Computed values

When MnGa2Sn (space group P21/c, monoclinic) is calculated with r2SCAN, the net spin moment is 0.00 μB/atom.
When Mg(XeF2)2(BF4)2 (space group Fdd2, orthorhombic) is calculated with r2SCAN+rVV10, the net spin moment is 0.00 μB/atom.
When Mg5CdS6 (space group C2/m, monoclinic) is calculated with HSE06, the net spin moment is 0.00 μB/atom.
We ran r2SCAN+rVV10 on Hg3In6P7Se2 (space group Imm2, orthorhombic) and found that its net spin moment is 0.00 μB/atom.
When Ti4O5N2 (space group P-1, triclinic) is calculated with r2SCAN, the net spin moment is 0.00 μB/atom.
When L10 CoNi is calculated with r2SCAN, the net spin moment is 1.29 μB/atom. Experimentally, Co0.5Ni0.5 (alloy, fcc, Fm-3m) has a saturation moment per atom of 1.173 μB (298 K).
We ran r2SCAN on Y8Si6H7Br8F21 (space group P1, triclinic) and found that its net spin moment is 0.00 μB/atom.
We ran r2SCAN on CuZn2S2I (space group P3m1, trigonal) and found that its net spin moment is 0.00 μB/atom.
When Cu6Mn13Ga5Te24 (space group C222) is calculated with r2SCAN+rVV10, the net spin moment is 0.08 μB/atom.
We ran r2SCAN+U on FeAl3O6 (space group R3, rhombohedral) (remark: the magnetic order is undecided) and found that its net spin moment is 0.50 μB/atom.
When Cd2AsBr (space group I-42d, tetragonal) is calculated with HSE06+D3, the net spin moment is 0.00 μB/atom.
We ran r2SCAN on LaAg8Sn4 (space group I4/mcm) and found that its net spin moment is 0.00 μB/atom.
When MnFeAl2 (space group Pmmm, orthorhombic) is calculated with r2SCAN, the net spin moment is 0.00 μB/atom. Experimentally, MnFeAl2 (alloy, Pm-3m) has a saturation moment per atom of 0.4725 μB (5 K, vibrating sample magnetometry).
When Mg4CuAg3Sb4 (space group I-4c2, tetragonal) is calculated with r2SCAN, the net spin moment is 0.00 μB/atom.
When LiMgCuSn (space group F-43m) is calculated with HSE06, the net spin moment is 0.00 μB/atom.
We ran r2SCAN on GaPON2 (space group Cc, monoclinic) and found that its net spin moment is 0.00 μB/atom.